Computed values

KLiCdTe2 in I-4m2, tetragonal | r²SCAN+rVV10 | volume per atom: 30.6 Å3/atom
Sc2TlGa5 in Cmmm | r²SCAN | volume per atom: 18.3 Å3/atom
CuZn(OH)4 in Pc, monoclinic | r²SCAN+rVV10 | volume per atom: 8.3 Å3/atom
Mn2TiSn in Fm-3m, cubic | r²SCAN+rVV10 | volume per atom: 16.0 Å3/atom
Ca5Pd9B2Bi2 in P-6m2 | r²SCAN | volume per atom: 18.7 Å3/atom
FeF4 in P42/mnm | r²SCAN+U+rVV10 | volume per atom: 11.9 Å3/atom
tausonite (SrTiO3) | r²SCAN | volume per atom: 11.9 Å3/atom; vs measured: volume = 11.91 Å³/atom (diffraction)
Pt5Sn in P-3m1 | GGA-PBE | volume per atom: 16.4 Å3/atom
SrGa2Se4 in I-4, tetragonal | r²SCAN+D3 | volume per atom: 27.2 Å3/atom
NiAs-type NiBi in P63/mmc, hexagonal | r²SCAN+rVV10 | volume per atom: 18.9 Å3/atom
TaRe in Fd-3m | GGA-PBE | volume per atom: 16.3 Å3/atom
Ba2SiTe4 in P21/m | r²SCAN+rVV10 | volume per atom: 37.1 Å3/atom
MnPO4 in C2/c | r²SCAN+U+rVV10 | volume per atom: 10.8 Å3/atom
LaAcAg2As4 in Cm, monoclinic | r²SCAN | volume per atom: 23.7 Å3/atom
Ra2BiCuSe4 in Cmc21, orthorhombic | r²SCAN+rVV10 | volume per atom: 30.5 Å3/atom
AgClF in Cmmm, orthorhombic | r²SCANh | volume per atom: 20.2 Å3/atom
V2Tc3Mn in P-3m1, trigonal | r²SCAN | volume per atom: 13.6 Å3/atom
KCuZrS3 in Cmcm, orthorhombic | r²SCAN | volume per atom: 21.6 Å3/atom
Rb2LiFeO4 in Cmc21, orthorhombic | r²SCAN+U | volume per atom: 16.4 Å3/atom
Li2PtAl in Fm-3m, cubic | r²SCAN | volume per atom: 13.0 Å3/atom; vs measured: Li2PtAl (F-43m): volume = 13.47 Å³/atom (diffraction)
Cu2HgI4 in P-42m, tetragonal | r²SCAN+rVV10 | volume per atom: 32.4 Å3/atom; vs measured: volume = 32.40 Å³/atom (diffraction)
TlAlSe2 in I-42d, tetragonal | HSEsol | volume per atom: 27.3 Å3/atom
orthorhombic CsPbBr3 | r²SCAN | volume per atom: 38.5 Å3/atom; vs measured: volume = 39.83 Å³/atom (diffraction)
CrF4 in C2, monoclinic | r²SCAN+U | volume per atom: 20.0 Å3/atom; vs measured: CrF4 (C2/c): volume = 12.42 Å³/atom (diffraction)